Computed values

Crystal & Space group & System & Theory & Remark & Result & measured \\
\hline
Ag2GeS3 & Cmc2_1 & on the r2SCAN structure & CAM-B3LYP & - & theoretical Eg^dir 4.41 eV & smallest direct gap = 2.13 eV (powder, UV-vis diffuse reflectance) \\
In4Se3 & Pnnm & - & BLYP & it relaxed far from the starting structure & lattice parameter along the a axis 13.039 Å; unit-cell parameter b 17.144 Å; c 4.245 Å & a = 12.308 Å (single crystal, single-crystal X-ray diffraction, on the paper's own axes) \\
chalcopyrite CuGaTe2 & I-42d & - & revPBE+D3 & - & lattice parameter along the a axis 5.974 Å; c 11.911 Å & a = 6 Å (chalcopyrite, 300 K) \\
kagome-staircase Ni3V2O8 & - & - & r²SCAN & - & isotropic shear modulus 71.7 GPa; isotropic modulus of elasticity E 185 GPa; effective isotropic Poisson ratio 0.289; c11 233 GPa; c12 98.0 GPa; c13 96.0 GPa & - \\
K2EuSiSe5 & P21/c & - & rev-vdW-DF2 & - & volume per atom 27.9 A^3/atom & volume = 28.44 Å³/atom (171 K, diffraction) \\
tetragonal BiOBr & P4/nmm & - & GGA-PBEsol & - & formation energy from the elements -1.18 eV/atom & formation enthalpy = -297 kJ/mol \\
β-Bi2Mo2O9 & - & - & r2SCAN+D3 & D3 may have made this false; of the electrons alone, at long wavelengths & index of refraction 2.25; Δn 0.0517 & - \\
Pb4Ga4GeS12 & P-42_1c & - & B3LYP & - & lattice parameter along the a axis 13.119 Å; c 6.493 Å & a = 12.673, c = 6.128 Å (293 K, diffraction) \\